Computed values

tetragonal PrAlGe (I4₁md, No. 109) by PET-OMat-S (machine-learned potential) → volume 23 Å³ per atom; vs experimental value: volume = 22.07 Å³/atom (diffraction)
rhombohedral Sc₂YAlO₆ (R3, No. 146) by DFT-LDA (remark: doubtful) → hole mass (harmonic mean over directions) 1.291 m_e
HfFe6Si6 (P6/mmm) by PET-OMat-S (machine-learned potential) (remark: not the ground state) → formation energy -0.5 eV per atom
cubic Cu₄SnAs₄ (P4̄3m, No. 215) by PET-MAD-S 1.6 (machine-learned potential) (remark: without LO-TO splitting) → highest zone-center phonon 263 cm⁻¹
tetragonal Bi₂TiAlO₆ (P4/mmm, No. 123) by r2SCAN meta-GGA → density of states within about 0.2 eV of the Fermi level 0.366 states/eV per atom
tetragonal La₂Sc₂PbSi (I4mm, No. 107), same cell size and shape as La₂Sc₂GeSi by DFT (PBEsol) → mean distance to the nearest neighbour 2.930 Å, mean distance from the Pb site to its 9 nearest neighbours 3.125 Å
trigonal ordered Si₀.₅Sn₀.₅ (P3̄m1, No. 164) by DFT-LDA (remark: doubtful) → density of states within about 0.2 eV of the Fermi level 0.283 states/eV per atom
Ga2BP3 (Imm2), at 10 GPa by r2SCAN meta-GGA → volume 16 Å³ per atom
rhombohedral ordered Sn₀.₂Si₀.₈C (R3m, No. 160) by GFN1-xTB (tight binding) → volume 12 Å³ per atom
orthorhombic ordered Hf₀.₈Zr₀.₂N (Immm, No. 71) by r2SCAN meta-GGA → density of states within about 0.2 eV of the Fermi level 0.279 states/eV per atom
trigonal Ta₂RuN₃ (P3, No. 143) by MACE-MPA-0 (machine-learned potential) → formation energy -0.6 eV per atom
orthorhombic Na₄PdCrO₅ (Cmcm, No. 63) by PBE+U → formation energy -1.7 eV per atom
tetragonal NbPtAl₂ (I4̄m2, No. 119) by MACE-MPA-0 (machine-learned potential) → shear modulus (Hill average) 57.66 GPa, Young's modulus (Hill average) 156.9 GPa, elastic constant C11 226.4 GPa, elastic constant C12 181.2 GPa, elastic constant C13 151.4 GPa, elastic constant C33 271.0 GPa
AuZn2Ga2 (Ccc2), -0.5% biaxial strain in the (010) plane by DFT (PBE) → volume 18 Å³ per atom
rhombohedral Gd₂SeP (R3̄m, No. 166) by DFT (PBEsol) (remark: doubtful) → density of states within about 0.2 eV of the Fermi level 0.521 states/eV per atom
orthorhombic ordered TiNCl₀.₅Br₀.₅ (Pmm2, No. 25), -0.75% (001) biaxial strain by DFT-LDA → volume 16 Å³ per atom
Ta3NbO10 (Pmm2) by GLLB-SC → hole mass (harmonic mean over directions) 2.095 m_e
monoclinic Co₃NiSi₈ (C2/m, No. 12), +1% (001) biaxial strain by DFT (PBEsol) → lattice constant a 12.62 Å, lattice constant b 3.800 Å, lattice constant c 6.460 Å, density 5.019 g/cm³, mean distance to the nearest neighbour 2.300 Å, shortest distance from Ni to its first shell of neighbours 2.328 Å
tetragonal GdCoAgB₂ (I4̄m2, No. 119), at 12 GPa by PET-OMat-S (machine-learned potential) → volume 12 Å³ per atom
hexagonal boron phosphide (P6̄m2, No. 187) by HSE06 hybrid DFT → calculated band gap 1.0 eV; vs experimental value: BP (zinc blende, F-43m): band gap = 2.0 eV
tetragonal ordered ZnSe₀.₂₅Te₀.₇₅ (I4̄2m, No. 121) by SCAN → calculated band gap 1.5 eV
BiAsSeTe₂, sheet, same cell size and shape as BiInSeTe₂ by DFT (PBE) → mean distance to the nearest neighbour 2.970 Å, height between the outermost atoms 6.787 Å, mean distance from the As site to its 6 nearest neighbours 2.917 Å
monoclinic ordered W₁.₅Mo₀.₅IrCu (Pm, No. 6), -1.5% (010) biaxial strain by SevenNet-l3i5 (machine-learned potential) → energy relative to the unstrained cell 9.706 meV/atom, mean in-plane stress, positive in tension -7.346 GPa
cubic titanium dioxide (Fd3̄m, No. 227), -2.4% (001) biaxial strain by DFT (PBEsol) → lowest optical phonon at the zone centre (negative if imaginary) -64.48 cm⁻¹, mean electronic relative permittivity 3.227, long-wavelength refractive index (mean over directions) 1.796, birefringence (extraordinary less ordinary index) 0.058; vs experimental value: unstrained TiO2 (anatase, I41/amd): refractive index = 2.5; unstrained TiO2 (rutile, P42/mnm): electronic permittivity = 7, size of the birefringence = 0.287 (mean value)